{"compound": "Tl4PbTe3", "space_group": "I4/mcm", "method": "MS2", "lattice constant a [Å]": 8.771, "lattice constant c [Å]": 13.032, "lab value": "a = 8.841 Å (tetragonal)"}
{"compound": "zinc-blende gallium phosphide", "space_group": "F4̄3m, cubic", "method": "SCAN", "lattice constant a [Å]": 5.444, "lab value": "a = 5.451 Å (powder X-ray diffraction)"}
{"compound": "fcc nickel", "method": "HSE06+D3", "lattice constant a [Å]": 3.453, "lab value": "a = 3.517 Å (fcc)"}
{"compound": "Ba₃InS₄Cl", "space_group": "I4/mcm, tetragonal", "method": "DFT-HSE06", "lattice constant a [Å]": 8.405, "lattice constant c [Å]": 14.463, "lab value": "a = 8.361, c = 14.381 Å (296 K, diffraction)"}
{"compound": "B33 ZrNi", "space_group": "Cmcm, orthorhombic", "method": "DFT-r2SCAN", "lattice constant a [Å]": 3.268, "lattice constant b [Å]": 10.025, "lab value": "a = 3.262, b = 9.972, c = 4.103 Å (orthorhombic Cmcm, 300 K, powder XRD, on the paper's own axes)"}
{"compound": "A15 Nb3Al", "space_group": "Pm-3n", "method": "vdW-DF3-opt2", "lattice constant a [Å]": 5.165, "lab value": "a = 5.198 Å (A15, filaments in reacted powder-metallurgy wire, probably off-stoichiometric or oxygen-containing, X-ray diffraction)"}
{"compound": "NaB₁₅", "space_group": "Imma, orthorhombic", "method": "DFT-r2SCAN", "lattice constant a [Å]": 5.833, "lattice constant b [Å]": 10.257, "lattice constant c [Å]": 8.430, "lab value": "a = 5.847, b = 10.298, c = 8.415 Å (diffraction, on the paper's own axes)"}
{"compound": "Nb4AlC3", "space_group": "P63/mmc", "method": "r2SCAN+rVV10", "lattice constant a [Å]": 3.137, "lattice constant c [Å]": 24.238, "lab value": "a = 3.13, c = 24.121 Å (powder, X-ray diffraction)"}
{"compound": "Ag2Nb(S2)(P2S6)", "space_group": "Pnma", "method": "vdW-DF2", "lattice constant a [Å]": 12.623, "lattice constant b [Å]": 27.683, "lattice constant c [Å]": 7.070, "lab value": "a = 12.219, b = 26.372, c = 6.752 Å (diffraction, on the paper's own axes)"}
{"compound": "rock-salt LaS", "space_group": "Fm-3m", "method": "B3LYP", "lattice constant a [Å]": 5.949, "lab value": "a = 5.854 Å (cubic)"}
{"compound": "CaBi₂", "space_group": "Cmcm, orthorhombic", "method": "rVV10", "lattice constant a [Å]": 4.791, "lattice constant b [Å]": 17.364, "lattice constant c [Å]": 4.608, "lab value": "a = 4.697, b = 17.069, c = 4.613 Å (diffraction, on the paper's own axes)"}
{"compound": "B2 TiRu", "method": "vdW-DF-cx", "lattice constant a [Å]": 3.050, "lab value": "a = 3.067 Å (B2)"}
{"compound": "monoclinic cesium dihydrogen phosphate", "space_group": "P2₁/m, monoclinic", "method": "BLYP", "lattice constant a [Å]": 5.038, "lattice constant b [Å]": 6.598, "lattice constant c [Å]": 8.275, "cell angle β [degrees]": 109.50, "lab value": "a = 7.899, b = 6.325, c = 4.89 Å (200 K, experimental value quoted from Frazer et al., on the paper's own axes)"}
{"compound": "B20 manganese monosilicide", "space_group": "P2₁3, cubic", "method": "rVV10", "lattice constant a [Å]": 4.533, "lab value": "a = 4.548 Å (B20 (FeSi type))"}
{"compound": "Rb(H₂SeO₃)(HSeO₃)", "space_group": "P2₁2₁2₁, orthorhombic", "method": "B3LYP", "lattice constant a [Å]": 6.109, "lattice constant b [Å]": 6.625, "lattice constant c [Å]": 18.287, "lab value": "a = 5.899, b = 6.243, c = 17.909 Å (diffraction, on the paper's own axes)"}
{"compound": "chrysoberyl (beryllium aluminate)", "method": "vdW-DF-cx", "lattice constant a [Å]": 9.446, "lattice constant b [Å]": 5.500, "lattice constant c [Å]": 4.447, "lab value": "a = 9.415, b = 5.481, c = 4.428 Å (diffraction, on the paper's own axes)"}
{"compound": "1T-zirconium diselenide", "space_group": "P3̄m1, trigonal", "method": "B3LYP", "remark": "it relaxed far from the starting structure", "lattice constant a [Å]": 3.872, "lattice constant c [Å]": 9.538, "lab value": "a = 3.774 Å (CdI2 type)"}
{"compound": "chalcopyrite copper aluminum diselenide", "method": "DFT-PBEsol", "lattice constant a [Å]": 5.561, "lattice constant c [Å]": 11.029, "lab value": "a = 5.617, c = 10.92 Å (chalcopyrite, 298 K)"}
{"compound": "A15 Zr₃Au", "method": "r2SCAN0", "lattice constant a [Å]": 5.498, "lab value": "a = 5.486 Å (diffraction)"}
{"compound": "α-samarium", "method": "r2SCAN0", "lattice constant a [Å]": 3.729, "lattice constant c [Å]": 26.845, "lab value": "a = 3.629, c = 26.2 Å (rhombohedral)"}
{"compound": "DyAs", "space_group": "Fm-3m", "method": "B3LYP", "lattice constant a [Å]": 5.878, "lab value": "a = 5.78 Å (NaCl type)"}
{"compound": "pyrite-type nickel diselenide", "space_group": "Pa3̄, cubic", "method": "MS2", "lattice constant a [Å]": 5.998, "lab value": "a = 5.963 Å"}
{"compound": "β-SrCN2", "space_group": "R-3m", "method": "vdW-DF-cx", "lattice constant a [Å]": 3.945, "lattice constant c [Å]": 15.121, "lab value": "a = 3.973, c = 15.028 Å (293 K, diffraction)"}
{"compound": "Rb₄Ge(P₂S₆)₂", "space_group": "C2/c, monoclinic", "method": "revPBE", "remark": "it relaxed far from the starting structure", "lattice constant a [Å]": 14.085, "lattice constant b [Å]": 8.715, "lattice constant c [Å]": 25.626, "cell angle β [degrees]": 106.57}